Calculated properties

TiO₂ (No. 227) by HSE06 hybrid DFT => calculated minimum direct band gap 4.94 eV; vs observed: TiO2 (anatase, I41/amd): smallest direct gap = 3.5 eV
Pb₂Cs₂O₃ (No. 199) by HSE06 hybrid DFT => calculated minimum direct band gap 2.51 eV
PaRbCl₆ (No. 148) by HSE06 hybrid DFT => calculated minimum direct band gap 4.28 eV
KSb4F13 (I4/m) by HSE06 hybrid DFT => calculated minimum direct band gap 6.16 eV
Al₃Co₂Na₅O₁₀ (No. 166) by HSE06 hybrid DFT => calculated minimum direct band gap 4.38 eV
PbBi₂O₆Te (No. 36) by HSE06 hybrid DFT => calculated minimum direct band gap 3.47 eV
CsAgPdCl6 (F-43m) by HSE06 hybrid DFT => calculated minimum direct band gap 1.29 eV, mass per unit volume 3.61 g/cc, energy relative to competing phases 95 meV atom⁻¹
GaLaO₃ (No. 74) by HSE06 hybrid DFT => calculated minimum direct band gap 5.31 eV; vs observed: GaLaO3 (Pnma): band gap = 4.4 eV
SrRa₂F₆ (No. 164) by HSE06 hybrid DFT => calculated minimum direct band gap 7.99 eV, mass per unit volume 6.02 g/cc, energy relative to competing phases 27 meV atom⁻¹
AlSrLi₃Te₄ (No. 215) by HSE06 hybrid DFT => calculated minimum direct band gap 2.78 eV
AlInK₂F₈ (No. 1) by HSE06 hybrid DFT => calculated minimum direct band gap 7.61 eV
TiOF₂ (No. 99) by HSE06 hybrid DFT => calculated minimum direct band gap 4.93 eV
YSrBaH₇ (No. 8) by HSE06 hybrid DFT => calculated minimum direct band gap 2.55 eV
KSi₂N₃ (No. 9) by HSE06 hybrid DFT => calculated minimum direct band gap 4.08 eV, mass per unit volume 3.40 g/cc, energy relative to competing phases 287 meV atom⁻¹
SnB₂O₃F₂ (No. 157) by HSE06 hybrid DFT => calculated minimum direct band gap 5.95 eV
LuGeF₇ (No. 14) by HSE06 hybrid DFT => calculated minimum direct band gap 8.37 eV
CrO₂H (No. 160) by HSE06 hybrid DFT => calculated minimum direct band gap 4.91 eV
CdSb₂Te₄ (No. 166) by r2SCAN+rVV10 => calculated minimum direct band gap 0.40 eV
CaPb2GeS4 (R-3m) by HSE06 hybrid DFT => calculated minimum direct band gap 1.23 eV
LaMg2I7 (C2/m) by HSE06+D3 => calculated minimum direct band gap 2.81 eV, calculated band gap including spin-orbit coupling 2.28 eV, mass per unit volume 5.19 g/cc, energy relative to competing phases 14 meV atom⁻¹
Pt₂MgCaO₆ (No. 12) by r2SCAN meta-GGA => calculated minimum direct band gap 2.64 eV
Sr2PbO4-type SnCd₂O₄ by HSE06 hybrid DFT => calculated minimum direct band gap 2.12 eV, calculated band gap including spin-orbit coupling 2.08 eV, mass per unit volume 7.64 g/cc, energy relative to competing phases 21 meV atom⁻¹
cubic perovskite CaCsBr₃ (No. 221) by r2SCAN+rVV10 => calculated minimum direct band gap 5.43 eV
Na₃Sm₂B₃O₉ (No. 46) by HSE06 hybrid DFT (remark: 4f levels left out) => calculated minimum direct band gap 5.65 eV
NaBO₂ (No. 167) by r2SCAN meta-GGA => calculated minimum direct band gap 4.91 eV
Zn₃HgO₄ (No. 4) by HSE06 hybrid DFT => calculated minimum direct band gap 2.01 eV
ZrCaGeO₅ (No. 2) by HSE06 hybrid DFT => calculated minimum direct band gap 5.68 eV
Sn₂SrBrF₅ (No. 99) by HSE06 hybrid DFT => calculated minimum direct band gap 3.22 eV
NaBeP (C2/m) by HSE06 hybrid DFT => calculated minimum direct band gap 2.50 eV, mass per unit volume 1.87 g/cc, energy relative to competing phases 107 meV atom⁻¹
ZnMgPb₃Te₅ (No. 160) by HSE06 hybrid DFT => calculated minimum direct band gap 1.72 eV
Ta₂ScTbO₈ (No. 3) by r2SCAN meta-GGA (remark: 4f levels left out) => calculated minimum direct band gap 4.77 eV
Cs2SnGeBr6 (R3m) by HSE06 hybrid DFT => calculated minimum direct band gap 1.04 eV; vs observed: Cs2SnGeBr6 (alloy, Pm-3m): band gap = 1.9 eV (diffuse reflectance)